DFT results

| Compound | Space group | System | Theory | Remark | Result | experiment |
|---|---|---|---|---|---|---|
| rhombohedral CrI$_{3}$ | - | isolated sheet, 1L | r2SCAN+rVV10 | - | EA 4.59 eV | - |
| Ca$_{2}$LaYGa$_{4}$Si$_{2}$Ge$_{2}$ | C2/m | - | r2SCAN+SOC | doubtful: it includes the strain energy of another functional's geometry | enthalpy of formation -0.65 eV atom⁻¹ | - |
| Rh$_{4}$NiPdZn$_{6}$ | I4/mmm | - | GGA-PBEsol | - | enthalpy of formation -0.40 eV atom⁻¹ | - |
| Pd$_{2}$Au$_{2}$Al | I4/mmm | Sn replacing Al (SnAl), 1 out of 5 | DFT-LDA | doubtful: it includes the strain energy of another functional's geometry | substitutional energy 1.50 eV | - |
| Zr4Ru | I4/m | - | GGA-PBEsol | - | near-Fermi-level density of states (DOS, window half-width ≈ 0.4 eV) 1.062 states/eV per atom | - |
| (010) TiRu$_{6}$Al$_{5}$ surface | Cmmm | film thickness 12.7 Å | HSE | - | theoretical band gap E$_{g}$ 0.00 eV | - |
| (100) RbCuO$_{2}$ surface | Cmcm | film thickness 7.3 Å | HSE | - | theoretical band gap E$_{g}$ 2.35 eV | - |
| Y$_{3}$NbO$_{7}$ | C222$_{1}$ | neutral Y vacancy (VY) (7-fold site), simulation box of 44 atoms | r²SCAN | - | net spin magnetisation per cell 3 μB; maximum site-projected spin moment 0.818 μB | - |
| NbNi2Al | P63/mmc | Zn substituting for Al, 1 in 8 | GGA-PBEsol | doubtful: the average over energy may be far from the value at the Fermi level itself, and can even change the other way | near-Fermi-level density of states (DOS, window half-width ≈ 0.4 eV) 0.584 states/eV per atom | - |
| Au$_{2}$Cu$_{2}$SnBi | I4mm | Ni replacing Au (NiAu) (next to 1 Au, 4 Bi, 4 Cu and 1 Sn), 1 out of 10 | r²SCAN | - | a-axis length 4.196 angstrom; c-axis length 12.88 angstrom; mean dopant-site bond length (CN = 10) 2.738 angstrom; lattice volume change on a per-atom basis -1.394 % | - |
| (001) ordered Ge$_{0.4}$Si$_{0.6}$ surface | C2/c | 12.4 Å layer with hydrogen surface passivation | r²SCAN | - | ionization potential 4.82 eV | - |
| ordered Hf$_{2}$Zr$_{0.5}$Ti$_{0.5}$N | C2/m | - | GGA-PBEsol | - | mean atomic volume 16.5 Å^3/atom | - |
| (10$\bar{1}$0) Al$_{2}$C surface | P6$_{3}$/mmc | film thickness 13.5 Å | rVV10 | doubtful | E$_{vac}$ − E$_{F}$ 3.47 eV | - |
| EuAu$_{2}$Ge$_{2}$ | I4/mmm | - | LDA+U+SOC | - | near-Fermi-level density of states (DOS, window half-width ≈ 0.2 eV) 0.322 states/eV per atom; maximum site-projected spin moment 6.693 μB; largest single-atom μ$_{orb}$ (magnitude) 0.040 μB | - |
| Ir$_{6}$Cu$_{6}$Al$_{11}$Ga | Cm | long dopant–dopant distance | HISS | doubtful: it includes the strain energy of another functional's geometry | energy change ΔE on forming the pair from isolated defects 0.011 eV | - |
| Mn$_{2}$Al | I4/mmm | Re replacing Mn (ReMn), 1 out of 18 | r²SCAN | - | substitutional energy -0.20 eV | - |
| ordered Cd$_{0.25}$Zn$_{0.75}$Se | Amm2 | - | DD-r2SCANH | - | theoretical widest DOS gap near the Fermi level E$_{F}$ 2.355 eV; theoretical gap between the highest occupied and lowest unoccupied levels 2.355 eV | Cd0.25Zn0.75Se (alloy, F-43m): band gap = 2.46 eV (film, 15 K, photoluminescence) |
| W2IrRh | P4/mmm | (110) surface, 5.8 Å film | r2SCAN+SOC | doubtful: it includes the strain energy of another functional's geometry | surface formation energy 3.53 J/m^2 | - |
| Hg$_{6}$SSe$_{2}$Te$_{3}$ | P1 | - | r²SCAN | - | a-axis length 4.468 angstrom; b 8.959 angstrom; c-axis length 10.03 angstrom | - |
| TlGe$_{3}$SbTe$_{5}$ | Cm | I replacing Te (ITe) (site 3 of 5), 1 out of 15 | GGA-PBEsol | - | substitutional energy 0.07 eV | - |
| Ta4Mo3 | C2/m | (100) surface, 5.1 Å film | r²SCAN | - | surface formation energy 3.04 J/m^2 | - |
| W | Pm$\bar{3}$n | substitutional Ti dopant (TiW) (14-fold site), 12.5% Ti doping | HSE03 | - | near-Fermi-level density of states (DOS, window half-width ≈ 0.4 eV) 0.573 states/eV per atom | - |
| ZrNb$_{3}$CN$_{3}$ | P3m1 | neutral C-on-N antisite (CN) (site 1 of 3), simulation box of 32 atoms | HSE03 | - | near-Fermi-level density of states (DOS, window half-width ≈ 0.4 eV) 0.338 states/eV per atom | - |
| Ba$_{3}$SrAg | Pm$\bar{3}$m | - | TM | - | near-Fermi-level density of states (DOS, window half-width ≈ 0.4 eV) 1.409 states/eV per atom | - |
| (100) InMnF$_{3}$ surface | Ama2 | film thickness 4.1 Å | r²SCAN | not the ground state | ionization potential 5.74 eV | - |
| LaRhAl11 | P-1 | neutral Al vacancy (next to 9 Al, 2 La and 1 Rh), 26-atom cell | MS1 | - | near-Fermi-level density of states (DOS, window half-width ≈ 0.4 eV) 0.394 states/eV per atom | - |
| CoTi2S4 | C2/m | (100) surface, 11.0 Å film | GGA-PBEsol | - | near-Fermi-level density of states (DOS, window half-width ≈ 0.2 eV) 0.799 states/eV per atom; spin polarisation near the Fermi level 26.03 %; maximum site-projected spin moment 0.410 μB | - |
| MnNi$_{2}$Zn | I4/mmm | - | HLE17 | - | magnetic moment 1.12 μB per atom | - |
| SrTe | P6$_{3}$/mmc | - | M08-HX | - | theoretical band gap E$_{g}$ 4.71 eV | SrTe (Fm-3m): smallest direct gap = 3.6 eV (optical spectroscopy) |
| (100) ordered In$_{0.8}$Al$_{0.2}$As$_{0.2}$Sb$_{0.8}$ surface | Imm2 | film thickness 9.0 Å | vdW-DF2 | doubtful: it includes the strain energy of another functional's geometry | surface formation energy 0.39 J/m^2 | - |
| Cd6SSeTe4 | #156 | neutral Te vacancy defect (Vac_Te) (site 1 of 4), 36-atom cell, from the pure elements | GGA-PBEsol | - | ΔE$_{f}$ 2.37 eV | - |
| TaMoS4 | Pmma | - | rVV10 | - | enthalpy of formation -1.05 eV atom⁻¹ | - |